Calculated properties

PBE run on trigonal Cu4 S2 Se1 Te1 (space group P3m1, #156) finished: calculated band gap = 0.00 eV
PBEsol+D3 run on rhombohedral Al1 Ga1 O3 (space group R3, #146) finished: calculated band gap = 3.56 eV; vs observed: Al1 Ga1 O3 (alloy, R-3c): band gap 6.45 eV (film, XPS energy-loss onset)
PBE run on ZrGe2SiO8 (space group C2), +1.5% biaxial strain in the (001) plane finished: calculated band gap = 4.21 eV
LDA run on orthorhombic Bi1 Li1 Se6 Zr2 (space group Pmm2, #25), external pressure of 1.5 GPa finished: calculated band gap = 0.25 eV
r2SCAN run on orthorhombic Mo1 N2 Ti2 V1 (space group Imm2, #44), +2% uniaxial deformation along [010], cell otherwise fixed finished: calculated band gap = 0.00 eV
HSE06@PBE run on trigonal Bi2 O6 Sr1 (space group P-31m, #162), +3% uniaxial deformation along [0001], cell otherwise fixed finished: calculated band gap = 2.75 eV; vs observed: unstrained Bi2 O6 Sr1 (P-31m): optical gap 2.0 eV (diffuse reflectance)
HSE06 run on wurtzite BP (space group P63mc, #186) finished: calculated band gap = 1.79 eV; vs observed: BP (adamantine, F-43m): band gap 2.0 eV (300 K)
r2SCAN run on Pb2ZrNbO6 (space group P4/mmm), +2% biaxial strain in the (001) plane, other dimensions held finished: calculated band gap = 0.00 eV
PBE+D3(BJ) run on hexagonal S4 Ta1 W1 (space group P-6m2, #187) finished: calculated band gap = 0.00 eV
HSE06 run on YTaO4 (space group Pmma) finished: calculated band gap = 2.30 eV; vs observed: YTaO4 (phase not stated): optical gap 5.2 eV (luminescence excitation spectrum)
r2SCAN run on trigonal Pd1 Se1 Te1 (space group P3m1, #156), biaxial ε∥ = +1%, (11-20) plane finished: calculated band gap = 0.00 eV
SCAN run on Ga4PAs3 (space group Pmm2) finished: calculated band gap = 1.00 eV; vs observed: Ga4PAs3 (alloy, F-43m): band gap 1.72 eV (film, photoluminescence)
r2SCAN run on monoclinic Al1 B1 P2 (space group C2/m, #12) finished: calculated band gap = 0.00 eV
PBEsol run on As1 Ga1, +1.5% [110]/[001] shear strain finished: calculated band gap = 0.37 eV; vs observed: unstrained As1 Ga1 (cubic, F-43m): band gap 1.42 eV (direct)
LDA run on B1 NaI finished: calculated band gap = 3.61 eV; vs observed: band gap 5.9 eV (at an uncertain temperature)
r2SCANh run on monoclinic Cd1 Mg3 O8 Zn4 (space group Pm, #6), -2% [001] uniaxial strain finished: calculated band gap = 2.24 eV
HSE06 run on Sn2PtS6 (space group P-3m1) finished: calculated band gap = 1.39 eV
HSE06@PBE run on cubic Al4 Mg1 O8 Zn1 (space group F-43m, #216), biaxial ε∥ = -0.75%, (111) plane finished: calculated band gap = 6.45 eV
HSE03 run on O1 Zn1 finished: calculated band gap = 2.26 eV; vs observed: band gap 3.3 eV (298 K)
revTPSS run on 2H-SnS2, +2.25% [11-20]/[0001] shear strain (remark: doubtful: the k-points may have missed a band edge, or a crossing of bands) finished: calculated band gap = 1.29 eV; vs observed: SnS2 (P-3m1): band gap 2.28 eV (single crystal, p-type, halogen-free vapor transport, 5% excess sulfur)
PBE run on 19H-SiC, biaxial ε∥ = -0.5%, (10-10) plane finished: calculated band gap = 1.93 eV; vs observed: unstrained SiC (phase not stated): band gap 3.05 eV (one of several polytypes)
GW (G0W0 from PBE) run on monoclinic Al1 Cu2 In1 O4 (space group P2/m, #10), biaxial ε∥ = -2.4%, (001) plane finished: calculated band gap = 2.12 eV
LDA run on cubic Ba1 Se1 (space group Fm-3m, #225), in the SrSe lattice finished: calculated band gap = 1.33 eV; vs observed: unstrained Ba1 Se1 (Fm-3m): band gap 3.7 eV
HSE06@PBE run on orthorhombic O6 Sn1 Sr2 Zr1 (space group Amm2, #38), external pressure of 2 GPa finished: calculated band gap = 4.16 eV
LDA run on GeSn2C2 (space group R3m) finished: calculated band gap = 0.00 eV
PBE0 run on orthorhombic Si7 Sn1 (space group Amm2, #38) finished: calculated band gap = 1.52 eV
PBEsol run on monoclinic La4 O3 Se3 (space group P2/m, #10), in the La4O3S3 lattice finished: calculated band gap = 0.20 eV
PBE run on Zr3TiO8 (space group Amm2) finished: calculated band gap = 2.75 eV
HSE06@PBE run on tetragonal Mo1 O6 W1 (space group P4cc, #103) finished: calculated band gap = 2.43 eV
PBE run on HfZr2TiO8 (space group Pm), +3.6% shear strain between [010] and [100] finished: calculated band gap = 2.32 eV
GFN1-xTB (tight binding) run on rhombohedral Si11 Sn1 (space group R3, #146), biaxial ε∥ = +4.5%, (0001) plane finished: calculated band gap = 0.30 eV
r2SCAN run on orthorhombic Nb1 O8 Ti1 V2 (space group Cmmm, #65), +2.4% (100) biaxial strain, out-of-plane dimension fixed finished: calculated band gap = 0.00 eV